Computed values

When GaAs0.5P0.5 (alloy, F-43m) is measured, the thermal conductivity is 0.14 W/(cm K), or 14 W/(m K) (polycrystal, 273 K, Te-, Se- or Si-doped, n = 2-4e18 cm-3). When ordered GaAs0.5P0.5 [P-4m2] (temperature: 300) is calculated with r2SCAN, the lattice thermal conductivity along the most conductive direction at room temperature (BTE, r2SCAN) is 40.34 W m-1 K-1, the average lattice thermal conductivity κL at room temperature without isotope scattering (Boltzmann transport equation, r2SCAN) is 38.09 W m-1 K-1, the four-phonon contribution to the total scattering rate of heat-carrying phonons at room temperature (BTE, r2SCAN) is 8.8 %, the Λ50 at room temperature (phonon BTE, r2SCAN) is 357.6 nm, the phononic thermal conductivity κph parallel to the crystallographic a axis at room temperature from the BTE at the r2SCAN level is 40.34 W m-1 K-1 and the r2SCAN lattice thermal conductivity κL in the b direction at room temperature from the phonon Boltzmann equation is 40.34 W m-1 K-1. When chalcopyrite AgAlS2 is calculated with r2SCAN, the lattice thermal conductivity along the most conductive direction at room temperature (BTE, r2SCAN) is 1.22 W m-1 K-1. We ran r2SCAN+rVV10 on FeAsTe [P21/c] and found that its lattice thermal conductivity along the most conductive direction at room temperature (BTE, r2SCAN) is 21.40 W m-1 K-1. When ordered InSe0.75S0.25 [Cm] (temperature: 300) is calculated with r2SCAN+rVV10, the lattice thermal conductivity along the most conductive direction at room temperature (BTE, r2SCAN) is 10.67 W m-1 K-1, the average lattice thermal conductivity κL at room temperature without isotope scattering (Boltzmann transport equation, r2SCAN) is 7.33 W m-1 K-1, the four-phonon contribution to the total scattering rate of heat-carrying phonons at room temperature (BTE, r2SCAN) is 15.0 %, the Λ50 at room temperature (phonon BTE, r2SCAN) is 89.3 nm, the phononic thermal conductivity κph parallel to the crystallographic a axis at room temperature from the BTE at the r2SCAN level is 1.71 W m-1 K-1 and the r2SCAN lattice thermal conductivity κL in the b direction at room temperature from the phonon Boltzmann equation is 10.67 W m-1 K-1. When Cs3AlO3 [P2_1/c] is calculated with r2SCAN+rVV10, the lattice thermal conductivity along the most conductive direction at room temperature (BTE, r2SCAN) is 0.69 W m-1 K-1 and the gain in phonon thermal conductivity at room temperature on removing isotope scattering (r2SCAN with a dispersion correction) is 0.1 %. We ran r2SCAN+rVV10 on K2ThS3 [C2/m] and found that its lattice thermal conductivity along the most conductive direction at room temperature (BTE, r2SCAN) is 2.67 W m-1 K-1. We ran r2SCAN on wurtzite GaP [P6_3mc] and found that its lattice thermal conductivity along the most conductive direction at room temperature (BTE, r2SCAN) is 110.96 W m-1 K-1. We ran r2SCAN on MgScO(BO3) [Pnma] (temperature: 300) and found that its lattice thermal conductivity along the most conductive direction at room temperature (BTE, r2SCAN) is 8.33 W m-1 K-1, its average lattice thermal conductivity κL at room temperature without isotope scattering (Boltzmann transport equation, r2SCAN) is 6.49 W m-1 K-1, its four-phonon contribution to the total scattering rate of heat-carrying phonons at room temperature (BTE, r2SCAN) is 11.9 %, its Λ50 at room temperature (phonon BTE, r2SCAN) is 16.5 nm, its phononic thermal conductivity κph parallel to the crystallographic a axis at room temperature from the BTE at the r2SCAN level is 6.05 W m-1 K-1 and its r2SCAN lattice thermal conductivity κL in the b direction at room temperature from the phonon Boltzmann equation is 8.33 W m-1 K-1. We ran r2SCAN on CuCd3InS5 [P1] and found that its lattice thermal conductivity along the most conductive direction at room temperature (BTE, r2SCAN) is 6.73 W m-1 K-1. When Na2SnS3 [Cmc2_1] is calculated with r2SCAN, the lattice thermal conductivity along the most conductive direction at room temperature (BTE, r2SCAN) is 1.32 W m-1 K-1. We ran r2SCAN+rVV10 on CdSb2 [I4_122] and found that its lattice thermal conductivity along the most conductive direction at room temperature (BTE, r2SCAN) is 2.53 W m-1 K-1. When BaSb2O6 [P-31m] is calculated with r2SCAN, the lattice thermal conductivity along the most conductive direction at room temperature (BTE, r2SCAN) is 10.65 W m-1 K-1. When CuHg2InSe4 [I-42m] (temperature: 300, grain: 20) is calculated with r2SCAN+rVV10 (remark: without scattering by electrons), the lattice thermal conductivity along the most conductive direction at room temperature (BTE, r2SCAN) is 1.17 W m-1 K-1, the average lattice thermal conductivity κL at room temperature without isotope scattering (Boltzmann transport equation, r2SCAN) is 1.03 W m-1 K-1, the phononic thermal conductivity κph parallel to the crystallographic a axis at room temperature from the BTE at the r2SCAN level is 1.17 W m-1 K-1, the r2SCAN lattice thermal conductivity κL in the b direction at room temperature from the phonon Boltzmann equation is 1.17 W m-1 K-1 and the phonon thermal conductivity along the c axis at room temperature from r2SCAN Boltzmann transport calculations is 0.74 W m-1 K-1. When K3AuS2 [R-3c] is calculated with r2SCAN, the lattice thermal conductivity along the most conductive direction at room temperature (BTE, r2SCAN) is 1.96 W m-1 K-1 and the r2SCAN gain in phonon thermal conductivity at room temperature with all elements monoisotopic is 0.4 %. We ran r2SCAN on CoNbO4 [C2/m] and found that its lattice thermal conductivity along the most conductive direction at room temperature (BTE, r2SCAN) is 31.18 W m-1 K-1. When AlVO4 [P-1] is calculated with r2SCAN, the lattice thermal conductivity along the most conductive direction at room temperature (BTE, r2SCAN) is 9.22 W m-1 K-1. When ordered CuInSe0.5S1.5 [C2] is calculated with r2SCAN, the lattice thermal conductivity along the most conductive direction at room temperature (BTE, r2SCAN) is 7.52 W m-1 K-1. When columbite-type CdNb2O6 is calculated with r2SCAN, the lattice thermal conductivity along the most conductive direction at room temperature (BTE, r2SCAN) is 5.52 W m-1 K-1. We ran r2SCAN on ScAlO3 [P6_3cm] and found that its lattice thermal conductivity along the most conductive direction at room temperature (BTE, r2SCAN) is 18.08 W m-1 K-1. We ran r2SCAN on Zn2HfO4 [C2/m] and found that its lattice thermal conductivity along the most conductive direction at room temperature (BTE, r2SCAN) is 16.76 W m-1 K-1. When AuAsO4 [C2/c] is calculated with r2SCAN, the lattice thermal conductivity along the most conductive direction at room temperature (BTE, r2SCAN) is 12.50 W m-1 K-1 and the r2SCAN gain in phonon thermal conductivity at room temperature with all elements monoisotopic is 0.04 %. When monoclinic HfMo2O8 [C2/c] is calculated with r2SCAN, the lattice thermal conductivity along the most conductive direction at room temperature (BTE, r2SCAN) is 3.01 W m-1 K-1. When Ge(TeO3)2 [P21/c] is calculated with r2SCAN, the lattice thermal conductivity along the most conductive direction at room temperature (BTE, r2SCAN) is 11.27 W m-1 K-1. We ran r2SCAN on LiCrGeO4 [P4_122] (temperature: 300) (remark: without scattering by spins) and found that its lattice thermal conductivity along the most conductive direction at room temperature (BTE, r2SCAN) is 26.69 W m-1 K-1, its average lattice thermal conductivity κL at room temperature without isotope scattering (Boltzmann transport equation, r2SCAN) is 27.31 W m-1 K-1, its phononic thermal conductivity κph parallel to the crystallographic a axis at room temperature from the BTE at the r2SCAN level is 26.61 W m-1 K-1, its r2SCAN lattice thermal conductivity κL in the b direction at room temperature from the phonon Boltzmann equation is 26.61 W m-1 K-1 and its phonon thermal conductivity along the c axis at room temperature from r2SCAN Boltzmann transport calculations is 26.69 W m-1 K-1. We ran r2SCAN on β-Mg3As2 and found that its lattice thermal conductivity along the most conductive direction at room temperature (BTE, r2SCAN) is 2.12 W m-1 K-1. When CdInAsS [R3m] is calculated with r2SCAN+rVV10, the lattice thermal conductivity along the most conductive direction at room temperature (BTE, r2SCAN) is 12.86 W m-1 K-1. We ran r2SCAN on ordered AgAlTe1.5S0.5 [C2] and found that its lattice thermal conductivity along the most conductive direction at room temperature (BTE, r2SCAN) is 1.24 W m-1 K-1. When CsCu3TiSe4 [P2_1/m] is calculated with r2SCAN+rVV10, the lattice thermal conductivity along the most conductive direction at room temperature (BTE, r2SCAN) is 1.02 W m-1 K-1. We ran r2SCAN on Sc2OSe2 [Pnma] (temperature: 300) and found that its lattice thermal conductivity along the most conductive direction at room temperature (BTE, r2SCAN) is 7.40 W m-1 K-1, its average lattice thermal conductivity κL at room temperature without isotope scattering (Boltzmann transport equation, r2SCAN) is 4.55 W m-1 K-1, its four-phonon contribution to the total scattering rate of heat-carrying phonons at room temperature (BTE, r2SCAN) is 6.3 %, its Λ50 at room temperature (phonon BTE, r2SCAN) is 43.3 nm, its phononic thermal conductivity κph parallel to the crystallographic a axis at room temperature from the BTE at the r2SCAN level is 2.83 W m-1 K-1 and its r2SCAN lattice thermal conductivity κL in the b direction at room temperature from the phonon Boltzmann equation is 7.40 W m-1 K-1. When CuCdGaS3 [Cm] is calculated with r2SCAN, the lattice thermal conductivity along the most conductive direction at room temperature (BTE, r2SCAN) is 7.25 W m-1 K-1 and the r2SCAN gain in phonon thermal conductivity at room temperature with all elements monoisotopic is 1.62 %. Measurements on MgZn2Se3 (alloy, P63mc) find a thermal conductivity of 2.287 W/(m K) (295 K, photopyroelectric calorimetry). We ran r2SCAN on MgZn2Se3 [Cmc21] (temperature: 300) and found that its lattice thermal conductivity along the most conductive direction at room temperature (BTE, r2SCAN) is 12.73 W m-1 K-1, its average lattice thermal conductivity κL at room temperature without isotope scattering (Boltzmann transport equation, r2SCAN) is 12.19 W m-1 K-1, its four-phonon contribution to the total scattering rate of heat-carrying phonons at room temperature (BTE, r2SCAN) is 14.7 %, its Λ50 at room temperature (phonon BTE, r2SCAN) is 147.4 nm, its phononic thermal conductivity κph parallel to the crystallographic a axis at room temperature from the BTE at the r2SCAN level is 10.46 W m-1 K-1 and its r2SCAN lattice thermal conductivity κL in the b direction at room temperature from the phonon Boltzmann equation is 11.92 W m-1 K-1. We ran r2SCAN on Na2AgP [Cmcm] and found that its lattice thermal conductivity along the most conductive direction at room temperature (BTE, r2SCAN) is 1.94 W m-1 K-1.